| compound | symmetry | case | theory | remark | result | experiment |
|---|---|---|---|---|---|---|
| cubic cuprous oxide | Pn-3m, no. 224 | shear strain of +4.5% between the [001] and [110] directions | PBE | - | hole effective mass (harmonic mean over directions) 0.476 m_e; E_strained − E_unstrained 0.642 meV/atom; shear stress component 0.341 GPa | unstrained Cu2O (Pn-3m): hole mass 0.7 m_e |
| rhombohedral silver | R-3m, no. 166 | - | optB88-vdW | - | mean atomic volume 18.3 A^3/atom | Ag (Fm-3m): volume 16.87 Å³/atom (diffraction) |
| orthorhombic Fe3CoPt3Ni5 | Pmm2, no. 25 | - | MACE-MPA-0 (machine-learned potential) | - | ΔE_f -0.15 eV per atom | - |
| orthorhombic Ta3Zn | Pmm2, no. 25 | - | PBE | doubtful: it includes the strain energy of another functional's geometry | ΔE_f 0.19 eV per atom | - |
| cubic BaSrMgReO6 | F-43m, no. 216 | ε_[001] = +1.5%, uniaxial | PET-OMat-S (machine-learned potential) | - | E_strained − E_unstrained 1.321 meV/atom; stress along the uniaxial loading direction (positive for tension) 2.085 GPa | - |
| MoS2 | - | sheet, -1.6% biaxial strain in its plane | PBEsol | - | lowest optical phonon frequency at Γ (imaginary shown as negative) 288.8 cm-1 | - |
| Ag3Cu3Sn2 | Pm | - | PBEsol | - | mean atomic volume 16.1 A^3/atom | - |
| TiWO5 | I4mm | - | PBE | doubtful: it includes the strain energy of another functional's geometry | ΔE_f -2.39 eV per atom | - |
| trigonal PbHgI4 | P3m1, no. 156 | - | PBEsol+D3 | - | ΔE_f -0.91 eV per atom | - |
| trigonal ordered Hg0.5Zn0.5S | P3m1, no. 156 | with the lattice vectors of CdZnS2 | LDA | - | calculated lowest direct bandgap 0.348 eV | - |
| monoclinic InVP2Cl2 | Pm, no. 6 | biaxial ε_∥ = -1%, (100) plane | rev-vdW-DF2 | - | magnetic moment 0.33 μ_B/atom | - |
| monoclinic tungsten diphosphide | - | under an applied pressure of 6 GPa | r²SCAN | - | calculated VBM–CBM gap 0.00 eV | WP2 (Cmc21) at ambient pressure: band gap 0 eV (a metal, no gap) |
| SrZrO3 | Pnma | +0.75% uniaxial strain along [010] | rigid-ion Morse (force field) | - | mean atomic volume 14.1 A^3/atom | unstrained SrZrO3 (Pnma): volume 13.79 Å³/atom (diffraction) |
| α-PbO2-type titanium dioxide | - | ε_[001] = +0.5%, uniaxial | GFN1-xTB (tight binding) | - | lowest optical phonon frequency at Γ (imaginary shown as negative) 137.3 cm-1 | - |
| hexagonal LaPt5 | P6/mmm, no. 191 | shear strain of +5.4% between the [1-100] and [11-20] directions | r²SCAN | - | E_strained − E_unstrained 11.28 meV/atom; shear stress component 3.591 GPa | - |
| orthorhombic PZT 50/50 | Pmm2, no. 25 | biaxial ε_∥ = -0.75%, (001) plane | PBEsol | - | cell length a 3.978 Å; b 7.874 Å; c-axis lattice parameter 4.331 Å; mass density 7.952 g cm⁻³; average nearest-neighbour interatomic distance 2.028 Å; shortest O–neighbor distance in the first coordination shell 1.757 Å | - |
| TiAs | P63/mmc | - | PBE | - | near-Fermi-level density of states (DOS, window half-width ≈ 0.2 eV) 0.471 states/eV per atom | - |
| tetragonal ZnSnO2 | P4mm, no. 99 | - | rev-vdW-DF2 | - | electron effective mass m* 0.34 m_e | - |
| Ta2Si4CGe5 | P3m1 | - | PBEsol | doubtful: it includes the strain energy of another functional's geometry | ΔE_f 0.43 eV per atom | - |
| CuAu-ordered GaAlN2 | P-4m2 | - | PBE | - | calculated VBM–CBM gap 2.67 eV | - |
| B2 nickel monoaluminide | Pm-3m, no. 221 | ε_[001] = -0.8%, uniaxial | PBEsol | - | mean atomic volume 11.8 A^3/atom | unstrained NiAl (Pm-3m): volume 11.96 Å³/atom (diffraction) |
| ZnCuRh4O8 | F-43m | -2.4% biaxial strain in the (111) plane | PBE | doubtful | ε_⊥ (normal to the (111) plane) 2.689 % | - |
| alpha-sodium alanate | - | biaxial ε_∥ = -4.5%, (001) plane | PBE | - | ε_⊥ (normal to the (001) plane) 3.353 % | - |
| cubic rhenium trioxide | Pm-3m, no. 221 | - | PET-OMAD-S (machine-learned potential) | - | bulk modulus 247 GPa | bulk modulus 211 GPa (from measured elastic constants) |